DFT results

When Ag3AuTeSe (R3) is calculated with DFT-HSE06, the mixing enthalpy with respect to R32 Ag₃AuSe₂ and R32 Ag₃AuTe₂ is -1.239 meV atom⁻¹.

When Se₄TaTe₂Zr₂ (C2/m) is calculated with rVV10 (remark: doubtful), the near-Fermi-level density of states (DOS, window half-width ≈ 0.2 eV) is 0.441 states/eV per atom.

We ran DFT-HSE06 on Al₃AsP₂ (P3m1) and found that its electron effective mass m* is 0.31 m₀.

We ran DFT-r2SCAN on GeO₇SiSnTi (P1) and found that its mean atomic volume is 12.2 Å3/atom.

When AuTa₂Zn (P4/mmm) is calculated with HSEsol, the compression modulus is 195 GPa.

When face-centered cubic gold (+1.5% biaxial strain in the (111) plane) is calculated with DFT-PBEsol (remark: doubtful), the strain energy per atom is 2.672 meV atom⁻¹.

We ran DFT-PBEsol on Cu₂MgPd₃ (P-3m1) (on the lattice of Pd3AgCu2) and found that its ρ(300 K) is 3.5 uOhm cm.

We ran DFT-HSE06 on As₂BGa (P-4m2) and found that its calculated minimum direct energy gap is 1.406 eV.

We ran SevenNet-0 (machine-learned potential) on AgGaSe₂ (silver gallium selenide) (C2) and found that its mean atomic volume is 25.8 Å3/atom. Experimentally, AgGaSe2 (I-42d) has a volume of 24.26 Å³/atom (diffraction).

When AlAsGa₂P₂ (Cm) is calculated with DFT-HSE06, the calculated Eg is 2.07 eV.

We ran optPBE-vdW on CaC2N2Se2 (C2/c) (+1.2% uniaxial strain along [010]) and found that its calculated Eg is 2.94 eV.

We ran DFT-r2SCAN on ordered Sr₂NBr₀.₅I₀.₅ (R-3m) and found that its formation energy per atom is -1.47 eV atom⁻¹.